Simulation summary

Compound & Symmetry & System & Method & Remark & Volume [Å^3/atom] & experimental value \\
\hline
SrIrRhO$_6$ & P312, trigonal & - & PBEsol & - & 13.7 & - \\
UPd2Si2 & I4/mmm & biaxially strained by +2.4% in the (001) plane & r2SCAN & doubtful: the cell isn't fully relaxed & 17.4 & unstrained UPd2Si2 (I4/mmm): volume = 17.67 Å³/atom (diffraction) \\
MgHf2N & R-3m & started as C2/m & MACE-MPA-0 (machine-learned potential) & - & 17.2 & - \\
BeCdPb$_2$As$_4$ & I$\bar{4}$, tetragonal & uniaxial strain ∥ [110]: -2.4% & r2SCAN & - & 26.2 & - \\
TiGaBr6 & R-3 & - & r2SCAN & - & 26.9 & - \\
ordered Rb$_{0.5}$Na$_{0.5}$AgTe & P$\bar{3}$m1, trigonal & - & HSE06 & - & 30.3 & - \\
TiPtSi & P$\bar{6}$2m, hexagonal & - & optPBE-vdW & - & 15.2 & - \\
VCu2 & Immm & - & r2SCAN & - & 12.0 & - \\
ScNiAl$_2$ & Cmcm, orthorhombic & - & PBEsol & - & 15.6 & - \\
Ti$_4$Ir$_2$Co$_4$NiPtAl$_4$ & I$\bar{4}$2m, tetragonal & uniaxial strain ∥ [001]: +1% & CHGNet 0.3.0 (machine-learned potential) & - & 13.5 & - \\
EuZnIn & Imm2, orthorhombic & ε$_{biax}$ = +1.6% in the (001) plane & PBEsol & - & 24.2 & - \\
Ag$_4$SeF$_2$ & P2/m, monoclinic & - & SevenNet-l3i5 (machine-learned potential) & - & 20.1 & - \\
TlIrS$_2$ & P6$_3$/mmc, hexagonal & - & LDA & - & 19.4 & - \\
trititanium aluminide & Pm$\bar{3}$n, cubic & - & r2SCAN+D3(BJ)-ATM & - & 16.4 & Ti3Al (P63/mmc): volume = 16.72 Å³/atom (300 K, diffraction) \\
ordered Ca$_2$Sn$_{0.5}$Ge$_{0.5}$S$_3$ & C2/m, monoclinic & - & PBEsol & - & 22.3 & - \\
Cs$_3$NbO$_8$ & I$\bar{4}$2m, tetragonal & - & PBEsol & - & 18.5 & - \\